{"formula": "Bi2CdO4", "sg": "R-3m", "xc": "HSE06+D3", "volume [Å³/atom]": 17.5, "experiment": "Bi2CdO4 (I41/amd): volume = 17.49 Å³/atom (293 K, diffraction)"}
{"formula": "Hg in Al12Ga22In2N36", "xc": "VASP (PBE+U)", "barrier to hole capture [eV]": 0.323, "radiative electron capture coefficient [10⁻¹³ cm³/s]": 0.279}
{"formula": "Br–Si–O–Si(NH)(O)–Br dimers at +2% strain", "xc": "VASP (PBE, half hole)", "O 1s shift [eV]": -0.66, "Si 2p shift of the right atom [eV]": 3.08}
{"formula": "Tl2CuRhCl6", "sg": "R3", "xc": "r2SCAN meta-GGA", "energy of formation [eV/atom]": -0.96}
{"formula": "B19 TiAu", "xc": "r2SCAN+rVV10", "largest atomic moment [μB]": 0.95, "magnetisation [T]": 0.00, "size of the spin polarisation at Fermi level [%]": 0.0, "lead of parallel spins over the best other order [meV per magnetic atom]": -10, "experiment": "ordered moment = 0.15 μB (orthorhombic Pmma, for Ti, neutron diffraction)"}
{"formula": "Al2O3: α-Al2O3 with 1 C and 1 H added, and 1 Al and 2 O removed, in charge state +2, structure 59e8b5", "xc": "Our DFT code (PBEsol)", "energy from the start [eV]": -0.52}
{"formula": "NaCl-type thorium mononitride(1 0 0)", "xc": "r2SCAN meta-GGA", "work function [eV]": 2.23, "experiment": "ThN (Fm-3m): work function = 3.1 eV"}
{"formula": "SrLa2Ir3Sn3", "sg": "Amm2", "xc": "DFT (PBE)", "energy of formation [eV/atom]": -0.69}
{"formula": "KSrYF6", "sg": "P-6", "xc": "an estimate of Ce³⁺'s light (PBEsol ΔSCF and a learned potential's force constants, scaled to measurement)", "estimated energy of Ce³⁺'s 5d-4f emission [eV]": 4.67}
{"formula": "GaAs–GaP alloy (40% GaP) with carbon doping of 10^17.9 cm⁻³ (growth temperature 1000 °C, anion share 0.3)", "xc": "VASP (PBEsol with hybrid band edges)", "log10 of the holes per cm³": 17.83, "acceptor level [eV]": 0.0280, "supersaturation [eV]": 0.767}
{"formula": "solid solution of 3 mol% CuGaS2 in CuAlS2, Be-doped at a level of 10^19.5 cm⁻³, after growth at 950 °C with anion share 1 and Cu share 1", "xc": "HSE (33% exact exchange) defect energies with mass action", "log10 of the compensating charge per cm³": 18.45, "supersaturation [eV]": -0.261}
{"formula": "BiCdO2Br", "sg": "I4mm", "xc": "HSE06+D3", "volume [Å³/atom]": 18.2}